Ti5Pt3 (space group Cmmm), Pd substituting for Pt (next to 4 Pt and 8 Ti), 1 in 12; mBEEF (remark: doubtful: it includes the strain energy of another functional's geometry); substitutional energy 0.84 eV
AuAsTe4 (space group C2/m), neutral native Au interstitial (Au_i), 36-atom cell, from the pure elements; HSE (remark: doubtful: it includes the strain energy of another functional's geometry); defect formation enthalpy ΔHf 0.88 eV
ZnCr2C (space group P63/mmc), neutral Zn vacancy (V_Zn), 32-atom cell; r²SCAN (remark: doubtful); total magnetic moment per cell 25.09 μ_B; largest atomic spin magnetic moment 2.259 μ_B
GdYSc2O6 (space group Pmn21); HSE; me* 1.76 m_0
RhFeBaAs2 (space group I-4m2), (100) face, 7.9 Å film; HSE12; magnetic moment per atom 0.54 μ_B/atom
CoOsBaO6 (space group P312), neutral native Os interstitial (Os_i), 27-atom cell; PBEsol+U; calculated energy separation between the highest filled and lowest empty states 0.000 eV
Al2B4N5As (space group R3); HSE; calculated largest spacing between adjacent energy levels near the Fermi level 4.345 eV; calculated energy separation between the highest filled and lowest empty states 4.345 eV
bismuth tantalate (BiTaO4) (space group Cm), (010) face, 5.9 Å film; HISS; calculated Eg (direct) 5.360 eV; vs expt.: bulk BiTaO4 (P-1): band gap = 2.77 eV (powder, UV-visible diffuse reflectance)